Simulation summary

When tetragonal KLi2SbSe4 in I-42m is calculated with r2SCAN+D3(BJ), the ⟨ε∞⟩ is 4.994 and the mean long-wavelength refractive index is 2.235.

We ran AM05 on CsRbCdSnCl6 in R3 and found that its ⟨ε∞⟩ is 3.827 and its mean long-wavelength refractive index is 1.956.

When LaTaO4 in Cmc21 (-1% uniaxial strain along [010]) is calculated with r2SCAN+D3(BJ), the ⟨ε∞⟩ is 4.700 and the mean long-wavelength refractive index is 2.168. Experimentally, unstrained LaTaO4 (monoclinic P21/c) has an electronic permittivity of 4.63 (ceramic, 300 K, infrared reflectivity fit).

When Ca5MgSSe5 in Cm is calculated with PBEsol, the ⟨ε∞⟩ is 5.875 and the mean long-wavelength refractive index is 2.424.

When cubic double perovskite Ba2O6ScTa is calculated with LDA, the ⟨ε∞⟩ is 5.045, the mean long-wavelength refractive index is 2.246 and the signed birefringence (nε − nω) is 0.000.

We ran EV93 on monoclinic Al3O6P2Sc3 in C2/m and found that its ⟨ε∞⟩ is 7.244 and its mean long-wavelength refractive index is 2.692.

We ran r2SCAN+D3(BJ) on rhombohedral BCdCl2CsO3Zn in R3 and found that its ⟨ε∞⟩ is 2.438, its mean long-wavelength refractive index is 1.561 and its signed birefringence (nε − nω) is -0.005.

When orthorhombic GeLi2S4Si in Fmm2 is calculated with LDA, the ⟨ε∞⟩ is 6.806, the mean long-wavelength refractive index is 2.609 and the min. optical phonon freq. at Γ (imag. as negative) is 43.94 cm-1.

We ran r2SCAN on monoclinic AgBr8CuGa2 in C2 and found that its ⟨ε∞⟩ is 3.422 and its mean long-wavelength refractive index is 1.850.

We ran LDA on Na2PdH6 in Fm-3m and found that its ⟨ε∞⟩ is 3.651, its mean long-wavelength refractive index is 1.911 and its signed birefringence (nε − nω) is 0.000.

We ran r2SCAN on Rb2ZrBr6 in Fm-3m and found that its ⟨ε∞⟩ is 3.256, its mean long-wavelength refractive index is 1.804 and its signed birefringence (nε − nω) is 0.000.

We ran r2SCAN+D3(BJ)-ATM on monoclinic NaNb3O8 in C2/c and found that its ⟨ε∞⟩ is 4.978 and its mean long-wavelength refractive index is 2.231.

When Ag2UO4 in I4/mmm is calculated with PBEsol (remark: doubtful), the ⟨ε∞⟩ is 6.547 and the mean long-wavelength refractive index is 2.559.

When monoclinic Al2O4Sr in C2 is calculated with r2SCAN+D4, the ⟨ε∞⟩ is 2.752 and the mean long-wavelength refractive index is 1.659. When Al2O4Sr (P21) is measured, the refractive index is 1.663 (at 589 nm, greatest principal value).

We ran r2SCAN+D4 on orthorhombic Cu3PS4 in Pmn2_1 ((001) in-plane biaxial strain of +1.6%, no out-of-plane cell relaxation) (remark: doubtful) and found that its ⟨ε∞⟩ is 8.623 and its mean long-wavelength refractive index is 2.936.

We ran PBEsol on rhombohedral CdMgO6Pt2 in R3 (with the lattice vectors of MgZnPt2O6) (remark: doubtful) and found that its ⟨ε∞⟩ is 10.28 and its mean long-wavelength refractive index is 3.206.